First-principles data

Within PBEsol+U, Na₂UO₃ (C2/m, No. 12) is found to have a largest spin moment on one atom of 2.088 μB.

GeCl₃ (R3̄, No. 148) (2 GPa) was studied in evGW0@r2SCAN, where its theoretical band gap equals 6.84 eV.

Cu₂ZnSi₂ (C2/m, No. 12) was studied in DFT-PBEsol, where its volume equals 14.4 Å³ per atom.

CaAg₂SnS₄ (I4̄2m, No. 121) was studied in EV93, where its mean electron mass equals 0.33 electron masses.

Ag5Cu3 (P4/mmm) was studied in EAM (force field) (remark: without LO-TO splitting), where its top optical phonon equals 221 cm⁻¹.

Within HLE16, delafossite AgAlO2 (R-3m) (-0.75% uniaxial strain along [11-20]) is found to have a theoretical band gap of 2.32 eV. When unstrained AgAlO2 (R-3m) is measured, the optical gap is 3.6 eV (powder, diffuse reflectance).

Within DFT-r2SCAN, Fe₆CoMn₂Ni₃ (P4mm, No. 99) is found to have a density of states within about 0.4 eV of the Fermi level of 0.775 states/eV per atom, a spin polarisation near the Fermi level of -29.78 % and a largest spin moment on one atom of 2.876 μB.

Within optB88-vdW, Ta₂Re₇ (P3̄m1, No. 164) is found to have a density of states within about 0.2 eV of the Fermi level of 0.801 states/eV per atom.

CuSnAgIn (Pmm2, No. 25) was studied in SOGGA11, where its density of states within about 0.2 eV of the Fermi level equals 0.374 states/eV per atom.

Within GFN1-xTB (tight binding), WMo3S2Se6 (P3m1) (remark: doubtful: it relaxed to a cell whose proportions differ from the given one's by over 8%) is found to have a volume of 19.1 Å³ per atom.

Within r2SCAN-L, magnesium pyroarsenate (P1̄, No. 2) is found to have a volume of 11.9 Å³ per atom. In experiments on Mg2As2O7 (C2/m), the volume is 11.77 Å³/atom (diffraction).

Within DFT-PBEsol, FeMn (R3̄m, No. 166) (remark: not the ground state; doubtful) is found to have a density of states within about 0.2 eV of the Fermi level of 1.638 states/eV per atom, a mean Fermi velocity of 3.080 10⁵ m/s and an energy relative to the Pmma structure of 94.10 meV/atom.

Within GAM, CrFe₂ZnN (P4/mmm, No. 123) (remark: doubtful) is found to have a shear modulus (Hill average) of 66.18 GPa, a Young's modulus (Hill average) of 164.4 GPa, an elastic constant C11 of 222.2 GPa, an elastic constant C12 of 82.22 GPa, an elastic constant C13 of 48.60 GPa and an elastic constant C33 of 168.7 GPa.

Within HSE06+D3(BJ), BiAs₇S₁₂ (Pm, No. 6) ((010) biaxial strain, ε = -0.8%) is found to have a theoretical smallest direct gap of 1.652 eV.

CH₃Br (P2₁/c, No. 14) was studied in HISS+SOC, where its theoretical band gap equals 6.22 eV.

Within DFT-PBEsol, Rb₂AgCuTe₂ (P6̄m2, No. 187) is found to have a mean electron mass of 0.07 electron masses.

Within BLYP, HNiOCl (Cm) (spins 120° spiral) is found to have a net moment of 0.00 μB per atom.

Ga₆AlP₆Sb (R3m, No. 160) was studied in DFT-HSE06, where its theoretical smallest direct gap equals 0.675 eV.

Within DFT-PBEsol, Li₇Mg₅Ni₄Ag₂ (Cm, No. 8) ((001) biaxial strain, ε = -0.5%) is found to have a density of states within about 0.4 eV of the Fermi level of 0.413 states/eV per atom, an energy relative to the unstrained cell of 0.267 meV/atom and a mean in-plane stress, positive in tension of -0.557 GPa.

Within DFT (LDA), SnMo₂Se₂Te₄ (P3m1, No. 156) is found to have a density of states within about 0.2 eV of the Fermi level of 0.242 states/eV per atom.

Pb4H6Cl10Si4 (P-1) (-1.2% uniaxial strain along [100]) was studied in rVV10, where its energy relative to the unstrained cell equals 0.220 meV/atom and its uniaxial stress, positive in tension equals -0.234 GPa.

Within DFT (LDA), Ca₂MnO₃ (Immm, No. 71) (uniaxial strain ε = +2.4% along [010]) is found to have a net moment of 0.00 μB per atom.

Within DFT-r2SCAN, Ti₂MoNi (Fm3̄m, No. 225) is found to have a density of 7.206 g/cm³, a mean distance to the nearest neighbour of 2.656 Å, a lattice constant a of 6.134 Å and a mean distance from the Ni site to its 8 nearest neighbours of 2.656 Å.

Within PET-OMat-S+D3(BJ) (machine-learned potential), Hg3ZnS2Se2 (Cmm2) is found to have a bulk modulus of 54 GPa.

Ge₃Si (C2/m, No. 12) (uniaxial strain ε = +1% along [100]) was studied in Tersoff (force field), where its volume equals 22.1 Å³ per atom.

MgPb₃S₃Se (R3m, No. 160) (+4.5% (0001) biaxial strain, out-of-plane dimension fixed) was studied in DFT (LDA), where its theoretical smallest direct gap equals 0.588 eV.

Mg₂BeCd₂HgS₆ (Pm, No. 6) was studied in DFT-r2SCAN, where its hole mass (harmonic mean over directions) equals 0.538 m_e.

Sc₂GaAlN₄ (I4̄, No. 82) was studied in DFT (LDA) (remark: doubtful: it includes the strain energy of another functional's geometry), where its energy of formation equals -1.51 eV per atom.

K₂BaCd₂Te₄ (C2/m, No. 12) was studied in DFT-r2SCAN, where its energy of formation equals -1.16 eV per atom.

Al5N3PAs (C2221) was studied in DFT-HSE06, where its energy relative to the Imm2 order equals -0.537 meV/atom.

ZnAl₄As₄S (R3m, No. 160) was studied in DSH, where its theoretical band gap equals 2.31 eV.

Within DFT-PBEsol, Na4ZnP2 (R-3m) is found to have a theoretical band gap of 0.89 eV.